{"compound": "Cu", "space_group": "Fm-3m", "method": "WC", "volume [Å³/atom]": 11, "experiment": "volume 11.83 Å³/atom (diffraction)"}
{"compound": "PbZn₄S₅", "space_group": "No. 160", "method": "PET-OMAD-S+D3(BJ) (machine-learned potential)", "remark": "without LO-TO splitting", "highest zone-center phonon frequency [cm-1]": 358}
{"compound": "Li₃Ga", "space_group": "No. 225", "system": "ε_[111] = +1%, uniaxial", "method": "DFT (LDA)", "density of states within about 0.2 eV of the Fermi level [states/eV per atom]": 0.409, "mean Fermi velocity [10⁵ m/s]": 7.891}
{"compound": "θ-Al2O3", "space_group": "C2/m", "system": "+3% biaxial strain in the (001) plane", "method": "HSE06@PBE", "computed smallest direct gap [eV]": 6.183, "experiment": "unstrained Al2O3 (α, R-3c): band gap 8.8 eV (300 K)"}
{"compound": "GaAlAsSb", "space_group": "No. 160", "system": "ε_[0001] = +1.5%, uniaxial", "method": "HSE06@PBE", "computed smallest direct gap [eV]": 0.972}
{"compound": "body-centered tetragonal Sn", "space_group": "No. 139", "system": "Immm starting geometry", "method": "GFN1-xTB (tight binding)", "energy relative to the β-tin structure [meV/atom]": -488.7}
{"compound": "Al₂SnO₅", "space_group": "No. 63", "method": "DFT (PBEsol)", "formation energy [eV/atom]": -2.5}
{"compound": "ordered MoSe₀.₅Te₁.₅", "space_group": "No. 187", "method": "PBE0@PBE", "computed band gap [eV]": 1.4}
{"compound": "HfTi₂NiSi₄", "space_group": "No. 6", "method": "DFT (PBE)", "computed band gap [eV]": 0.0}
{"compound": "SiBr₃", "space_group": "No. 12", "method": "rev-vdW-DF2", "lowest optical phonon at the zone centre (negative if imaginary) [cm⁻¹]": 22.86}
{"compound": "InAl₂P₃", "space_group": "No. 36", "system": "-2.25% biaxial strain parallel to (001), zero out-of-plane strain", "method": "DFT (PBE)", "remark": "doubtful: the k-points may have missed a band edge, or a crossing of bands", "mean electron effective mass [m_e]": 0.33}
{"compound": "SnPtSe₄", "system": "2D sheet, biaxial strain ε∥ = -1%", "method": "DFT (PBEsol)", "mean distance to the nearest neighbour [Å]": 2.532, "height between the outermost atoms [Å]": 3.034, "shortest distance from Sn to its first shell of neighbours [Å]": 2.672, "longest distance from Sn to its first shell of neighbours [Å]": 2.692}
{"compound": "Ag8S", "space_group": "F-43m", "method": "MACE-MPA-0 (machine-learned potential)", "formation energy [eV/atom]": 0.2}
{"compound": "2H-SiC", "space_group": "P63mc", "system": "-1.5% biaxial strain in the (0001) plane", "method": "non-SCC DFTB (tight binding)", "volume [Å³/atom]": 10, "experiment": "unstrained SiC (P63mc): volume 10.34 Å³/atom (diffraction)"}
{"compound": "TiTaO4", "space_group": "Cmmm", "method": "DFT (PBEsol)", "density of states within about 0.2 eV of the Fermi level [states/eV per atom]": 0.563, "spin polarisation near the Fermi level [%]": 35.47, "largest spin moment on one atom [μB]": 0.395}
{"compound": "hexagonal La2O3", "space_group": "P-3m1", "system": "-2% uniaxial strain along [0001]", "method": "DFT (PBE)", "remark": "doubtful", "hole mass (harmonic mean over directions) [m_e]": 1.855}